DFT results

According to HSE06, tetragonal Rb2MoCl4Br2 (I4/mmm) has a maximum local spin moment of 1.518 μB.
According to r²SCAN+rVV10, tetragonal KCoO2 (P4/nmm) (+2% biaxial strain in the (001) plane, other dimensions held) (remark: not the ground state) has a maximum local spin moment of 2.799 μB, a strain energy of 7.865 meV per atom and an average in-plane stress (tensile positive) of 4.276 GPa.
At the rVV10 level, alpha-AuO2F6 (at 3 GPa) shows a maximum local spin moment of 0.318 μB.
As measured, C2CuN2S2 (P-1) has an ordered moment of 0.3 μB (for Cu, at 1.4 K, by neutron diffraction, on a powder). According to LDA, C2CuN2S2 (P21/c) has a maximum local spin moment of 0.000 μB.
According to SCAN+rVV10, tetragonal Rb2MnCl5Br (I4mm) has a maximum local spin moment of 3.001 μB.
According to PBEsol, Ca3VO4 (P2/c) has a maximum local spin moment of 2.114 μB.
At the N12 level, trigonal Mn2RuC6N6 (P-31m) (remark: not the ground state) shows a maximum local spin moment of 4.365 μB.
At the r2SCAN level, rhombohedral ordered MnS0.25Te0.75 (R3m) (remark: not the ground state) shows a maximum local spin moment of 4.614 μB.
At the mBJ level, trigonal LaMnSbO6 (P312) (-2% biaxial strain in the (10-10) plane) shows a maximum local spin moment of 2.561 μB.
At the r²SCAN+rVV10 level, tetragonal manganese thiogallate (I-4) (+3% biaxial strain in the (001) plane) shows a maximum local spin moment of 4.375 μB, a strain energy of 5.617 meV per atom and an average in-plane stress (tensile positive) of 1.352 GPa.
At the M11 level, rhombohedral LiRuF6 (R-3) shows a maximum local spin moment of 2.527 μB.
According to LC-ωPBE, trigonal Sr2CoZnO2Se2 (P3m1) (remark: not the ground state) has a maximum local spin moment of 2.572 μB.
At the HSE06 level, rhombohedral LaLuFe2O6 (R32) shows a maximum local spin moment of 4.177 μB.
According to HSE06, trigonal BaFeSO6 (P312) has a maximum local spin moment of 1.919 μB.
Experimentally, unstrained NiMoO4 (C2/m) has an ordered moment of 1.62 μB (for Ni, 1.5 K, neutron powder diffraction). According to r²SCAN+rVV10, wolframite-type NiMoO4 (P2/c) (-1% biaxial strain in the (010) plane) (remark: not the ground state) has a maximum local spin moment of 1.663 μB.
According to r²SCAN+rVV10, CuNiGe3O8 (Cm) (-2.25% biaxial strain in the (100) plane) has a maximum local spin moment of 1.671 μB, a strain energy of 14.86 meV per atom and an average in-plane stress (tensile positive) of -10.66 GPa.
At the HSE03 level, trigonal BaIrSiO6 (P312) (-2% uniaxial strain along [11-20]) shows a maximum local spin moment of 1.345 μB, a strain energy of 2.963 meV per atom and a tension-positive uniaxial stress of -3.380 GPa.
At the TASK level, rhombohedral NiGeO3 (R-3) shows a maximum local spin moment of 1.698 μB.
At the HSE06 level, Rb2MnF4 (I4/mmm) (remark: doubtful: two programs disagree under PBEsol) shows a maximum local spin moment of 4.445 μB.
According to optB88-vdW, trigonal SrRuTeO6 (P312) (at 5 GPa) has a maximum local spin moment of 1.457 μB.
At the PBEsol+SOC level, tetragonal Cs2FeF5 (P4/mmm) shows a maximum local spin moment of 4.084 μB and a highest atom-resolved orbital moment m_L in absolute value of 0.015 μB.
At the HSE06 level, triclinic MnPtO4 (P-1) shows a maximum local spin moment of 3.138 μB.
According to PBEsol, rhombohedral GdScO2 (R-3m) (on the lattice of LuScO2) has a maximum local spin moment of 6.740 μB.
At the PBEsol+SOC level, trigonal CrCdInF6 (P312) shows a maximum local spin moment of 2.802 μB and a highest atom-resolved orbital moment m_L in absolute value of 0.038 μB.
At the DD-RSH-CAM level, trigonal potassium hexafluororuthenate(V) (P312) shows a maximum local spin moment of 2.142 μB.
At the PBEsol+SOC level, monoclinic CuC4N2H4Cl2 (C2/m) shows a maximum local spin moment of 0.511 μB and a highest atom-resolved orbital moment m_L in absolute value of 0.019 μB.
At the r2SCAN level, triclinic CrGeF6 (P-1) (on the lattice of CuGeF6) shows a maximum local spin moment of 3.343 μB.
According to revPBE0, monoclinic Mn3ZnS2Te2 (Pm) (+2.4% shear strain between [001] and [010]) has a maximum local spin moment of 4.512 μB.
At the TASK level, trigonal Li3CeBi2 (P-3m1) (+1.5% biaxial strain in the (10-10) plane, other dimensions held) shows a maximum local spin moment of 0.965 μB.
When unstrained FeC2N2S2 (C2/m) is measured, the ordered moment is 4.95 μB (for Fe, 10 K, neutron powder diffraction). According to r2SCAN, monoclinic FeC2N2S2 (C2/m) (+1.5% uniaxial strain along [100], other dimensions held) (remark: not the ground state) has a maximum local spin moment of 3.405 μB.
In experiments on unstrained NiO (rhombohedral, R-3m), the ordered moment is 2 μB (for Ni, neutron diffraction). According to MS0, NiO (R-3m) (-0.75% uniaxial strain along [11-20]) has a maximum local spin moment of 1.599 μB.
Experimentally, Mn2GeS4 (orthorhombic, Pnma) has an ordered moment of 4.7 μB (for Mn, 4.2 K). At the PBEsol+SOC level, tetragonal Mn2GeS4 (I-42m) shows a maximum local spin moment of 3.795 μB and a highest atom-resolved orbital moment m_L in absolute value of 0.004 μB.